Simulation summary

Formula & Symmetry & expt. & Method & Result \\
\hline
TiMo2B6 & R-3m, No. 166 & - & DFT-r2SCAN & formation energy -0.7 eV/atom \\
NiCoSiO4 & Imma, No. 74 & - & r²SCAN+U & shear elastic modulus 100 GPa; modulus of elasticity in tension 260 GPa \\
KCuMo2O8 & C2/m, No. 12 & - & DFT-r2SCAN & formation energy -1.8 eV/atom \\
Cs2TiS4 & C2/c & - & r²SCAN+rVV10 & average volume per atom 28 Å³ per atom \\
NdOs4Sb12 & Im-3 & - & DFT-r2SCAN & average volume per atom 24 Å³ per atom \\
KLiMoO4 & Cc, No. 9 & - & an optimally tuned hybrid (PBE-based, with a spin-orbit correction) & calculated Eg,dir − Eg,fund (OT hybrid functional) 0.01 eV \\
1T-ZrTe2 & P-3m1, No. 164 & - & DFT-PBE & average volume per atom 32 Å³ per atom \\
ScNbS2 & P21/m, No. 11 & - & DFT-r2SCAN & volumetric mass density 4.97 g/cc; energy of cohesion 5.64 eV/atom; total density of states (TDOS) at EF 0.36 per eV per atom \\
TlMnO2(OH)·H2O & C2, No. 5 & - & r²SCAN+U+rVV10 & average volume per atom 11 Å³ per atom \\
NbVMoO8 & Cm, No. 8 & - & DFT-r2SCAN & average volume per atom 14 Å³ per atom \\
CaO·H2O & Pnma & CaH2O2 (P-3m1): volume = 10.96 Å³/atom (diffraction) & DFT-PBE & average volume per atom 9 Å³ per atom \\
BaHI & P4/nmm & density = 4.8 g/cm³ (PbClF type, 298 K) & r²SCAN+rVV10 & volumetric mass density 5.16 g/cc; energy relative to competing phases -51 meV per atom; energy of cohesion 3.47 eV/atom \\